According to WC, alpha-Ti in P63/mmc has a density of states within about 0.2 eV of the Fermi energy of 1.178 states/eV per atom and an avg. Fermi velocity vF of 2.486 10⁵ m/s.

According to GGA-PBEsol, LaIr₂Ga₂ in I4/mmm has a min. optical phonon freq. at Γ (imag. as negative) of 93.09 1/cm.

At the PET-OMAD-S (machine-learned potential) level, AlBi₃Mo₄N₁₂ in C2 shows a Voigt–Reuss–Hill shear modulus of 47.80 GPa, a VRH Young's modulus of 122.0 GPa, a ν (Hill average) of 0.276, a longitudinal acoustic velocity (polycrystalline average) of 4.678 km/s, a vt (polycrystal) of 2.602 km/s and a Debye temperature ΘD from the average sound velocity of 356.4 K.

According to HSE06, YAg₂In₂ in I4/mmm has a min. optical phonon freq. at Γ (imag. as negative) of 65.32 1/cm.

At the r²SCAN level, BaRuO₄ in I4₁/a (remark: not the ground state) shows an electron effective mass of 1.97 m₀.

According to r²SCAN, Ba3CaTe4 in P4/mmm has an atomic volume of 41.5 Å3/atom.

At the LDA+U level, Cs₂FeBrF₆ in I4/mmm (+2.4% uniaxial strain along [110], other dimensions held) shows a largest local spin magnetic moment μ_spin of 4.155 Bohr magnetons, an energy relative to the unstrained structure of 2.063 meV per atom and a tension-positive uniaxial stress of 1.415 GPa.

According to MACE-MPA-0 (machine-learned potential), Ga₂AsBi in I4̄2d has a min. optical phonon freq. at Γ (imag. as negative) of 52.03 1/cm.

At the GGA-PBEsol level, Pb₄Ge₇C₅ in Pm (on the lattice of Sn4Ge7C5) shows a density of states within about 0.4 eV of the Fermi energy of 0.273 states/eV per atom.

At the optB86b-vdW level, C17H10N5O8Te4 in P-1 (remark: doubtful) shows an electron effective mass of 2.60 m₀.

According to r²SCAN, Ge₂SiC₂ in C2/m has a density of states within about 0.2 eV of the Fermi energy of 0.226 states/eV per atom.

According to revTPSS, h-TiAl₂ has an atomic volume of 15.6 Å3/atom. Experiment gives it a volume of 16.09 Å³/atom (diffraction).